Calculated properties

* InGa3Sb3As (Pm): HSE06 hybrid DFT calculated band gap Eg 0.58 eV
* CdI2-type hafnium diselenide: rVV10 calculated minimum vertical band gap 1.355 eV [measured: smallest direct gap 2.02 eV (1T, reflectivity)]
* FrOsF6 (R-3m): MS0 volume 19.6 Å^3/atom
* CuAlCOCl4 (P-1), uniaxial strain ε = +0.5% along [100]: ωB97X (remark: doubtful: the cell may not be fully relaxed) calculated band gap Eg 10.82 eV
* Mg2CdSnTe4 (P2/m): DFT (PBEsol) bulk elastic modulus 50 GPa
* Pd2PtIn3 (P-3m1): DFT-LDA volume 16.8 Å^3/atom
* SiO2 (P-3m1): vdW-DF-cx (remark: without LO-TO splitting) highest optical phonon frequency at Γ 834 cm^-1 [measured: SiO2 (P42/mnm): highest zone-centre phonon 966.2 cm⁻¹ (Raman)]
* Ir5InAl4 (P4/mmm): LAK near-Fermi-level density of states (DOS, window half-width ≈ 0.2 eV) 0.219 states/eV per atom